With PBE0@PBE, we obtain for a (11-20)-oriented surface of Al2PAs in R3m (slab thickness = 7.9 Å) a valence band maximum below the vacuum level of 6.33 eV.

With DFT (PBEsol), we obtain for a (100) film of In3PAsSb (about 9 Å thick ({100} on the underlying tetragonal axes)) a valence band maximum below the vacuum level of 4.72 eV.

Measurements on AgCl (Fm-3m) find an ionisation energy of 7.55 eV (UPS). Calculations on a (10-10)-oriented surface of silver chloride (AgCl) in P63mc (slab thickness = 7.3 Å) with DFT (PBE) yield a valence band maximum below the vacuum level of 6.14 eV.

With r2SCAN meta-GGA, we obtain for a sheet of Sb2Te3 in R-3m (1 layer thick) a valence band maximum below the vacuum level of 4.99 eV.

With DFT (PBE), we obtain for a sheet of Sn4S5Se3 (remark: doubtful) a valence band maximum below the vacuum level of 6.17 eV.

Calculations on the (111) surface of antifluorite Li2S in Fm-3m (13.1 Å film) with DFT-LDA yield a valence band maximum below the vacuum level of 4.80 eV.

Calculations on the (010) surface of Li4Cl3Br in C2/m (5.5 Å film) with r2SCAN meta-GGA yield a valence band maximum below the vacuum level of 6.45 eV.

With r2SCAN+D4, we obtain for a sheet of red HgI2 (layer count 2) a valence band maximum below the vacuum level of 6.30 eV.

Calculations on a sheet of InGaSeTe in Cm (1 layer thick) with HSE06@PBE (remark: doubtful) yield a valence band maximum below the vacuum level of 5.67 eV.

Calculations on a sheet of As2Se3 in P21/c (1 layer) with r2SCAN+rVV10 yield a valence band maximum below the vacuum level of 5.49 eV.

Calculations on a (1 0 0)-oriented surface of orthorhombic MgGeN2 in Pna21 (slab thickness = 8.3 Å) with HSE06@PBE yield a valence band maximum below the vacuum level of 5.75 eV.

Calculations on a (110) film of sodium lanthanum oxide (NaLaO2) (~8 Å thick) with DFT (PBEsol) yield a valence band maximum below the vacuum level of 3.42 eV.

With r2SCAN meta-GGA, we obtain for the (11-20) surface of B3PAsSb in P3m1 (6.8 Å film) a valence band maximum below the vacuum level of 5.25 eV.

With PBE+D3, we obtain for the (010) surface of MgCd2Zn2Te5 in Imm2 (4.5 Å film) a valence band maximum below the vacuum level of 5.33 eV.

Calculations on a sheet of In3Ga3Se4Te2 in Cm (layer count 2) with PBE+D3(BJ) (remark: doubtful) yield a valence band maximum below the vacuum level of 5.30 eV.

With DFT-LDA, we obtain for a (1 1 0)-oriented surface of magnesium zinc sulfide (Mg3ZnS4) in P4/mmm (slab thickness = 10.2 Å) a valence band maximum below the vacuum level of 5.47 eV.

Experimentally, CdS (P63mc) has an ionisation energy of 7.26 eV (photoemission). Calculations on a (10-10)-oriented surface of wurtzite CdS in P63mc (slab thickness = 3.6 Å) with DFT-LDA yield a valence band maximum below the vacuum level of 6.03 eV.

Calculations on a (1 1 1)-oriented surface of lead fluoride (PbF2) in Fm-3m (slab thickness = 13.8 Å) with DFT (PBE) yield a valence band maximum below the vacuum level of 6.69 eV.

With r2SCAN+rVV10, we obtain for a sheet of Hf3SnSe2S6 in C2/m (1 layer thick) a valence band maximum below the vacuum level of 6.58 eV.

With DFT-LDA, we obtain for a (0 0 1)-oriented surface of molybdomenite (PbSeO3) (slab thickness = 19.2 Å) a valence band maximum below the vacuum level of 6.07 eV.

Calculations on a (0 1 0)-oriented surface of gallium aluminum nitride (GaAlN2) in Cm (slab thickness = 7.9 Å) with DFT (PBEsol) yield a valence band maximum below the vacuum level of 5.79 eV.

With optB88-vdW, we obtain for a (1 0 0)-oriented surface of hafnium tin oxide (HfSnO4) in Cmmm (slab thickness = 10.2 Å) a valence band maximum below the vacuum level of 7.54 eV.

Experimentally, CdSe (P63mc) has an ionisation energy of 6.65 eV. With optB88-vdW, we obtain for the (10-10) surface of wurtzite CdSe in P63mc (11.2 Å film) a valence band maximum below the vacuum level of 5.85 eV.

Calculations on a (11-20)-oriented surface of gallium aluminum phosphide (GaAlP2) in P3m1 (slab thickness = 11.5 Å) with DFT-LDA yield a valence band maximum below the vacuum level of 5.56 eV.

With r2SCAN meta-GGA, we obtain for a (11-20)-oriented surface of Al2PSb in P3m1 (slab thickness = 14.3 Å) a valence band maximum below the vacuum level of 4.94 eV.

With DFT-LDA, we obtain for a sheet of SnSSe in P3m1 (layer count 4) (remark: doubtful) a valence band maximum below the vacuum level of 6.39 eV.

Calculations on a (0 0 1)-oriented surface of ullmannite-type PdSbS in P213 (slab thickness = 12.5 Å) with r2SCAN+rVV10 yield a valence band maximum below the vacuum level of 5.01 eV.

With DFT (PBEsol), we obtain for a (11-20)-oriented surface of Ga3AlPAs3 in R3m (slab thickness = 4.0 Å) a valence band maximum below the vacuum level of 5.42 eV.

Calculations on the (11-20) surface of Mg2CdZnO4 in P3m1 (6.6 Å film) with DFT (PBE) yield a valence band maximum below the vacuum level of 5.68 eV.

Calculations on a (0 0 1)-oriented surface of rocksalt PbSe (slab thickness = 9.2 Å) with DFT (PBEsol) yield a valence band maximum below the vacuum level of 4.46 eV.

With DFT-LDA, we obtain for a (0 1 0)-oriented surface of yttrium hafnium oxide (Y2Hf2O7) in C2/m (slab thickness = 14.1 Å) a valence band maximum below the vacuum level of 5.73 eV.

Calculations on a (1 0 0)-oriented surface of SiGe5 in I-4m2 (slab thickness 4.0 Å, H-passivated) with r2SCAN meta-GGA yield a valence band maximum below the vacuum level of 5.06 eV.